InCrO3 (Pna21), spins alternating (001) planes | PBE+U | highest spin magnetic moment among all atomic sites: 2.984 μB; vs measured: InCrO3 (Pnma): ordered moment 2.5 μB (for Cr, 1.5 K, neutron powder diffraction)